First-principles data

Sn6AgAu2Pd3 (#12), Cd_Sn (next to 2 Ag, 1 Au and 3 Pd), 1 in 18 by r2SCAN -> density of electronic states g(E) within roughly 0.4 eV on either side of the Fermi level 0.348 states/eV per atom
kotulskite (PdTe) (P63/mmc), Cl substituting for Te, 1 in 16 by optB88-vdW -> density of electronic states g(E) within roughly 0.4 eV on either side of the Fermi level 0.543 states/eV per atom
Sn6Nb6Ca (#191) by TM -> density of electronic states g(E) within roughly 0.4 eV on either side of the Fermi level 0.515 states/eV per atom
Ag8Sc (#139), neutral Sc_i, 27-atom cell by r2SCAN+SOC -> density of electronic states g(E) within roughly 0.4 eV on either side of the Fermi level 0.484 states/eV per atom
Mo3TiSe8 (#25), P_Se (site 3 of 4), 1 in 16 by HSE12 -> density of electronic states g(E) within roughly 0.4 eV on either side of the Fermi level 0.208 states/eV per atom
Au2Nb (#191), Zn_Nb, 1 in 9 by r2SCAN -> density of electronic states g(E) within roughly 0.4 eV on either side of the Fermi level 0.405 states/eV per atom
Ta3NbMn2Ru6 (I4mm) by PBEsol+SOC -> density of electronic states g(E) within roughly 0.4 eV on either side of the Fermi level 0.682 states/eV per atom, maximum local spin moment 3.556 Bohr magnetons, maximum on-site orbital magnetic moment (absolute value) 0.028 Bohr magnetons, Ta2MnRu3–Nb2MnRu3 mixing energy (P4/mmm endmembers as reference) -0.103 meV/atom
Cu4AgCa (#216) by HSE06 -> density of electronic states g(E) within roughly 0.4 eV on either side of the Fermi level 0.319 states/eV per atom
NbTa2CrC4 (#160) by r2SCAN -> density of electronic states g(E) within roughly 0.4 eV on either side of the Fermi level 0.307 states/eV per atom, near-EF spin polarization 0.21 %, maximum local spin moment 2.239 Bohr magnetons
TiCe3Sb5 (#193) by PBEsol -> density of electronic states g(E) within roughly 0.4 eV on either side of the Fermi level 2.636 states/eV per atom, near-EF spin polarization 51.07 %, maximum local spin moment 0.588 Bohr magnetons [experiment: ordered moment = 2.15 μB (for Ce, 1.5 K, neutron powder diffraction)]
GaZn2Ir4Mg (#123) by LDA -> density of electronic states g(E) within roughly 0.4 eV on either side of the Fermi level 0.609 states/eV per atom
LaRhGa3 (I4mm), neutral Ga-on-Rh antisite, 25-atom cell by r2SCAN -> density of electronic states g(E) within roughly 0.4 eV on either side of the Fermi level 0.466 states/eV per atom